Q: What does GW (G0W0 from PBE) give for Pb2ZrTiO6 in Amm2?
A: The calculated VBM–CBM gap is 2.81 eV.

Task: estimate the HSE06@PBE result for Ca2 O6 Pb1 Sn1 in I4/m (under an applied pressure of 6 GPa).
Answer: calculated VBM–CBM gap 2.50 eV

Q: What does PBE give for Ag1 Al1 Pd1 Ti1 in F-43m?
A: The calculated VBM–CBM gap is 0.00 eV.

Task: estimate the r2SCAN result for NiFe in R-3m (+2% uniaxial strain along [11-20]).
Answer: calculated VBM–CBM gap 0.00 eV

Q: What does HSE06 give for MgZnO2 in Pmn21?
A: The calculated VBM–CBM gap is 3.49 eV.
Experimentally, Mg0.5Zn0.5O (alloy) has a band gap of 4.5 eV (film).

Q: What does LDA give for β-diniobium nitride (biaxially strained by -3.6% in the (0001) plane)?
A: The calculated VBM–CBM gap is 0.00 eV.
Experimentally, unstrained Nb2N (hexagonal, P63/mmc) has a band gap of 0 eV (a metal, no gap).

Q: What does GLLB-SC give for Ge1 O4 Si1 in C2 (biaxially strained by +2% in the (010) plane)?
A: The calculated VBM–CBM gap is 6.53 eV.

Task: estimate the PBEsol result for δ′-NbN in P63/mmc (started as P63/mmc).
Answer: calculated VBM–CBM gap 0.00 eV
In experiments on NbN (Fm-3m), the band gap is 0 eV (a metal, no gap).

Task: estimate the rev-vdW-DF2 result for Ge1 Pt2 in P6_3/mmc.
Answer: calculated VBM–CBM gap 0.00 eV

Q: What does PBE+D3 give for rock-salt strontium telluride (under biaxial strain of -3.6% in the (111) plane, other dimensions fixed)?
A: The calculated VBM–CBM gap is 1.34 eV.
Measurements on unstrained SrTe (Fm-3m) find a smallest direct gap of 3.6 eV (optical spectroscopy).

Task: estimate the rev-vdW-DF2 result for Al1 As2 B3 N2 in Pmm2.
Answer: calculated VBM–CBM gap 0.34 eV

Task: estimate the HSE06@PBE result for Ge1 O8 Si2 Sn1 in C2.
Answer: calculated VBM–CBM gap 5.28 eV